tetragonal AlReSi (space group P4/nmm, #129) was studied in HSE06 hybrid DFT, where its calculated energy gap equals 1.02 eV.

rhombohedral Sc2CN (space group R-3m, #166) was studied in r2SCAN meta-GGA, where its calculated energy gap equals 0.00 eV.

Cu3Ga5 (space group I4/mcm) was studied in r2SCAN meta-GGA, where its calculated energy gap equals 0.00 eV.

Within r²SCAN+rVV10, MnGe3Te4 (space group Pm) is found to have a calculated energy gap of 0.45 eV.

trigonal Cd2SeBr2 (space group P3m1, #156) was studied in HSE06+D3, where its calculated energy gap equals 1.43 eV.

orthorhombic AgLaH2 (space group Cmcm, #63) was studied in r2SCAN meta-GGA, where its calculated energy gap equals 0.00 eV.

monoclinic HgPb2O3 (space group C2/c, #15) was studied in HSE06 hybrid DFT, where its calculated energy gap equals 1.87 eV.

Within HSE06 hybrid DFT, cubic pyrochlore Nb2Ca2O7 is found to have a calculated energy gap of 2.93 eV. Measurements on Nb2Ca2O7 (phase not stated) find a band gap of 4.3 eV (powder).

monoclinic NaAsS2 (space group Cc, #9) was studied in HSE06 hybrid DFT, where its calculated energy gap equals 2.25 eV. Measurements on NaAsS2 (P21/c) find a band gap of 2.23 eV.

Within HSE06 hybrid DFT, SrIF (space group P4/nmm) is found to have a calculated energy gap of 5.47 eV.

tetragonal HoOCl (space group P4/nmm, #129) was studied in HSE06 hybrid DFT (remark: 4f levels left out), where its calculated energy gap equals 6.54 eV.

orthorhombic Na2SiS3 (space group Cmc2_1, #36) was studied in HSE06 hybrid DFT, where its calculated energy gap equals 4.19 eV.

orthorhombic WPb2O4F2 (space group Aea2, #41) was studied in r2SCAN meta-GGA, where its calculated energy gap equals 3.01 eV.

Hg3Te2S (space group Imm2) was studied in HSE06 hybrid DFT, where its calculated energy gap equals 0.00 eV.

monoclinic NbBr4 (space group C2/m, #12) was studied in HSE06 hybrid DFT, where its calculated energy gap equals 1.79 eV.

orthorhombic NiRb2S2 (space group Immm, #71) was studied in DD-r²SCANH with spin-orbit coupling, where its calculated energy gap equals 3.11 eV.